{"formula": "AgSn₂Se₃", "sg": "C2/m, no. 12", "xc": "DFT-PBE", "calculated bandgap energy [eV]": 0.00}
{"formula": "Ba₂LaAl₂NbO₉", "sg": "P3̄m1, no. 164", "xc": "DFT-HSE06", "calculated bandgap energy [eV]": 4.35}
{"formula": "ordered HfI₀.₅Br₁.₅", "sg": "Cm, no. 8", "xc": "r2SCAN+rVV10", "calculated bandgap energy [eV]": 0.80}
{"formula": "NaYCdO₃", "sg": "C2/m, no. 12", "xc": "DFT-HSE06", "calculated bandgap energy [eV]": 3.70}
{"formula": "CsCu3Te2", "sg": "C2/m", "xc": "DFT-HSE06", "calculated bandgap energy [eV]": 1.06}
{"formula": "TaOsIr", "sg": "Pnma, no. 62", "xc": "DFT-PBE", "calculated bandgap energy [eV]": 0.00}
{"formula": "LaY3", "sg": "Pm-3m", "case": "no spin", "xc": "DFT-r2SCAN", "calculated bandgap energy [eV]": 0.00}
{"formula": "PbSbO₂I", "sg": "Cmcm, no. 63", "xc": "DFT-HSE06", "calculated bandgap energy [eV]": 2.48, "experiment": "PbSbO2I (alloy, I4/mmm): band gap = 2.48 eV (UV/Vis diffuse reflectance)"}
{"formula": "ZrCl3", "sg": "Pmmn", "xc": "DFT-HSE06", "calculated bandgap energy [eV]": 1.16}
{"formula": "CsSrBr₃", "sg": "Pnma, no. 62", "xc": "DFT-PBE", "calculated bandgap energy [eV]": 4.32}
{"formula": "ordered WSe₁.₅S₀.₅", "sg": "R3m, no. 160", "xc": "DFT-HSE06", "calculated bandgap energy [eV]": 1.53}
{"formula": "half-Heusler ZrNiSn", "xc": "DFT-HSE06", "calculated bandgap energy [eV]": 0.58, "experiment": "band gap = 0.5 eV (half-Heusler, single crystal, angle-resolved photoemission spectroscopy)"}